Simulation summary

According to r2SCAN meta-GGA, a (100)-oriented surface of matlockite-type BaFCl (P4/nmm) (6.5-Å-thick slab) has a theoretical minimum vertical band gap of 5.341 eV.
At the HSEsol level, a (10-10)-oriented surface of Li2TeF6 (P-31m) (13.1-Å-thick slab) shows a theoretical minimum vertical band gap of 5.508 eV.
At the r²SCAN+D3(BJ) level, a nanosheet of Zr2Sn3S3Se7 (Cm) (2 layers thick) shows a theoretical minimum vertical band gap of 0.838 eV.
At the HSE06 hybrid DFT level, a (100)-oriented surface of NaBGeO4 (I-4) (12.1-Å-thick slab) shows a theoretical minimum vertical band gap of 3.994 eV.
According to DFT-LDA, a (110)-oriented surface of Ag2HgGeS2Te2 (Fmm2) (15.0-Å-thick slab) has a theoretical minimum vertical band gap of 0.568 eV.
At the HSE06 hybrid DFT level, a (10-10)-oriented surface of potassium zinc antimonide (K4ZnSb2) (R-3m) (5.1-Å-thick slab) shows a theoretical minimum vertical band gap of 0.660 eV.
At the GGA-PBEsol level, magnesium lead selenide (MgPb2Se3) (P-3m1) (remark: doubtful: the gap is so narrow that the bands may be crossed or inverted) shows a theoretical minimum vertical band gap of 0.354 eV.
At the DFT-LDA level, a nanosheet of CrS2 (chromium disulfide) (R3m) (4 layers thick) shows a theoretical minimum vertical band gap of 0.857 eV.
At the HSE06 hybrid DFT level, the (010) surface of TiSi3C4 (Cm) (6.3 Å film) shows a theoretical minimum vertical band gap of 2.095 eV.
According to LAK, GeSb2Se4 (R3m) has a theoretical minimum vertical band gap of 0.312 eV.
At the HISS level, the (100) surface of MgZn2Se2Te (Imm2) (6.2 Å film) shows a theoretical minimum vertical band gap of 3.409 eV.
According to HISS, a (100) film of Fr2SnI4 (about 9 Å thick (on the ordered crystal's own axes), with Cl for the outermost I) has a theoretical minimum vertical band gap of 2.055 eV.
According to HSE06 hybrid DFT, a thin (100)-oriented layer of Ca4GeS5 (with a thickness of about 9 Å, orientation given in the ordered crystal's own axes) has a theoretical minimum vertical band gap of 3.254 eV.
At the r2SCAN meta-GGA level, a (110)-oriented surface of HfNH (F-43m) (10.4-Å-thick slab) shows a theoretical minimum vertical band gap of 2.250 eV.
According to mTASK, a (010) film of HCdOF (about 11 Å thick (on the ordered crystal's own axes), with Cl for the outermost F) has a theoretical minimum vertical band gap of 4.261 eV.
At the HSE06 hybrid DFT level, Cs2SnCl3Br (I4mm) shows a theoretical minimum vertical band gap of 2.182 eV and an orientationally averaged effective hole mass (harmonic average) of 0.236 m_e.
According to GGA-PBEsol, a (11-20)-oriented surface of GaB2P2Sb (P3m1) (9.0-Å-thick slab) has a theoretical minimum vertical band gap of 0.476 eV.
At the r2SCAN meta-GGA level, the (11-20) surface of In3Al2N4As (R3m) (5.3 Å film) shows a theoretical minimum vertical band gap of 0.549 eV.
According to MS-PBEl, a nanosheet of ordered W0.5Mo0.5S2 (Pc) (2 layers thick) has a theoretical minimum vertical band gap of 1.842 eV. When bulk W0.5Mo0.5S2 (alloy, 2H, P63/mmc) is measured, the smallest direct gap is 1.94 eV (80 K, reflectance spectroscopy).
According to HSE12, the (010) surface of GaTaO4 (Pna21) (9.3 Å film) has a theoretical minimum vertical band gap of 5.407 eV.
At the DFT-LDA level, a (010)-oriented surface of K2S2O5 (P21/m) (6.1-Å-thick slab) shows a theoretical minimum vertical band gap of 3.354 eV.
According to HSE12s, a (110)-oriented surface of ordered Mg0.25Zn0.75O (Cmcm) (11.0-Å-thick slab) has a theoretical minimum vertical band gap of 3.555 eV. When Mg0.25Zn0.75O (alloy, P63mc) is measured, the band gap is 3.83 eV (film, optical absorption).
At the HSE06 hybrid DFT level, a (110)-oriented surface of Si2CGe (Fmm2) (9.7-Å-thick slab) shows a theoretical minimum vertical band gap of 0.896 eV.
At the HISS level, the (100) surface of Cu2InAlTe4 (I-42m) (9.1 Å film) shows a theoretical minimum vertical band gap of 1.595 eV.
At the HISS+SOC level, a (010)-oriented surface of BaPbHgO2Br2 (Cm) (6.2-Å-thick slab) shows a theoretical minimum vertical band gap of 4.035 eV.
At the HSE06 hybrid DFT level, a (11-20)-oriented surface of ordered Sc0.5In0.5N (P3m1) (7.1-Å-thick slab) shows a theoretical minimum vertical band gap of 2.088 eV.
At the GGA-PBEsol level, a (010)-oriented surface of ordered BeHg0.5Zn0.5S2 (Cm) (9.2-Å-thick slab) shows a theoretical minimum vertical band gap of 2.132 eV.
According to TM, the (110) surface of Cs2Al2P2S (C2/m) (11.2 Å film) has a theoretical minimum vertical band gap of 2.050 eV.
According to HSE12s, cadmium mercury telluride (Cd2HgTe3) (Cmc21) has a theoretical minimum vertical band gap of 1.084 eV.
According to HSE06 hybrid DFT, the (100) surface of Sn2Te5 (C2/m) (5.8 Å film) has a theoretical minimum vertical band gap of 1.572 eV.
At the rev-vdW-DF2 level, a sheet of SiTe (Cmc21) (3 layers) shows a theoretical minimum vertical band gap of 0.231 eV.
At the evGW0@r²SCAN level, Li2O (dilithium oxide) (P42/mnm) shows a theoretical minimum vertical band gap of 6.109 eV.